Computed values

## CuS (F4̄3m, no. 216)
PBEsol, at 300 K with vibrations results
volume at 300 K with vibrations by PBEsol: 16.94 Å³ per atom
lab value: CuS (P63/mmc): volume = 17.01 Å³/atom (diffraction)

## Ba₃Pb₅S₈ (P1, no. 1)
r2SCAN+rVV10 results
mean mass of the heavier carrier: 0.43 mₑ